DFT results

TiGeO4 (F-43m) (at 3 GPa) was studied in rigid-ion Morse (force field) (remark: without LO-TO splitting), where its highest zone-center phonon equals 1087 cm⁻¹.
In4Al2Sb2PN3 (#6) was studied in MACE-MPA-0 (machine-learned potential) (remark: without LO-TO splitting), where its highest zone-center phonon equals 615 cm⁻¹.
Within DFT-LDA, HfSSe (#164) (under 4 GPa) (remark: without LO-TO splitting) is found to have a highest zone-center phonon of 339 cm⁻¹.
beta-quartz beryllium difluoride was studied in DFT (PBE) (remark: without LO-TO splitting), where its highest zone-center phonon equals 847 cm⁻¹.
Ga2AlP3 (#156) (under biaxial strain of +1% in the (0001) plane) was studied in DFT (PBEsol) (remark: without LO-TO splitting), where its highest zone-center phonon equals 436 cm⁻¹.
Within DFT-LDA, MgZn (#221) (under 5 GPa) (remark: without LO-TO splitting) is found to have a highest zone-center phonon of 267 cm⁻¹.
indium(II) selenide (#140) (fixed InTe cell) was studied in DFT (PBEsol) (remark: without LO-TO splitting), where its highest zone-center phonon equals 213 cm⁻¹. In the lab, unstrained InSe (γ (3R), R3m) shows a highest zone-centre phonon of 225 cm⁻¹ (single crystal, A1 nonpolar mode, Raman scattering).
Within DFT-LDA, InAlNSb (#156) (+2% [0001] uniaxial strain, lateral dimensions fixed) (remark: without LO-TO splitting) is found to have a highest zone-center phonon of 647 cm⁻¹.
Within SevenNet-l3i5 (machine-learned potential), wurtzite indium monophosphide (#186) (-1.6% uniaxial deformation along [1-100]) (remark: without LO-TO splitting) is found to have a highest zone-center phonon of 334 cm⁻¹. Measurements on unstrained InP (zinc blende, F-43m) find a highest zone-centre phonon of 302 cm⁻¹ (confocal micro-Raman).
Within PBE+D3, rutile magnesium difluoride (#136) (under biaxial strain of -2.4% in the (001) plane) (remark: without LO-TO splitting) is found to have a highest zone-center phonon of 532 cm⁻¹. In experiments on unstrained MgF2 (rutile, P42/mnm), the highest zone-centre phonon is 511.2 cm⁻¹ (single crystal, 300 K, Raman spectroscopy).
Within PET-OMat-S (machine-learned potential), Cd2SeTe (#156) (+3% biaxial strain in (0001), no Poisson relaxation) (remark: without LO-TO splitting) is found to have a highest zone-center phonon of 151 cm⁻¹.
vanadium oxymonochloride (#59) was studied in r²SCAN+D3(BJ) (remark: without LO-TO splitting), where its highest zone-center phonon equals 588 cm⁻¹.
AgCuNiBi (F-43m) was studied in DFT (PBEsol) (remark: without LO-TO splitting), where its highest zone-center phonon equals 152 cm⁻¹.
Within DFT (PBE), K2Ag2SeTe (#99) (remark: without LO-TO splitting) is found to have a highest zone-center phonon of 130 cm⁻¹.
Within r2SCAN meta-GGA, beta-trisilicon tetranitride (starting from the P63/m structure) (remark: without LO-TO splitting) is found to have a highest zone-center phonon of 1069 cm⁻¹. In experiments on Si3N4 (P63/m), the highest zone-centre phonon is 1047 cm⁻¹ (Raman).
Be3C2Ge (#194) was studied in PET-OMat-S (machine-learned potential) (remark: without LO-TO splitting), where its highest zone-center phonon equals 806 cm⁻¹.